First-principles data

With SCAN, we obtain for HfAgCuIn (F-43m) a formation enthalpy of -0.12 eV per atom. Calculations on AlFeMnMo (P4mm) ((100)-plane biaxial strain: +3.6%) with DFT-HSE06 yield a frequency of the lowest Γ-point optical mode (negative values denote imaginary frequencies) of 160.4 cm-1. Calculations on Ga₂MgSrZn (I4̄m2) (under 3 GPa pressure) with WC yield a density of states within about 0.2 eV of the Fermi energy of 0.415 states/eV per atom. With r2SCAN+SOC, we obtain for C₂Ga₂V₃W (P3m1) a formation enthalpy of -0.46 eV per atom. Calculations on CuGa₃Sb₂Te₂ (P4̄m2) with r2SCAN+rVV10 yield an atomic volume of 27.7 Å3/atom. Measurements on unstrained GeS (Pnma) find a band gap of 1.59 eV (single crystal, room-temperature absorption). With OFR2, we obtain for GeS (P3m1) ((0001)-plane biaxial strain: -1%) a calculated electronic band gap of 0.70 eV. Calculations on Al₂As₆Ga₅Sb (R3m) with DFT-HSE06 yield a calculated E_g (direct) of 0.562 eV. Calculations on BeBiNa (P6₃/mmc) with BEEF-vdW yield a harmonic average of the effective mass of holes over crystal directions of 0.147 m₀, a shear modulus (VRH average) of 19.46 GPa, a Young's modulus (Voigt–Reuss–Hill average) of 47.75 GPa, a C11 of 101.1 GPa and a C12 of 26.20 GPa.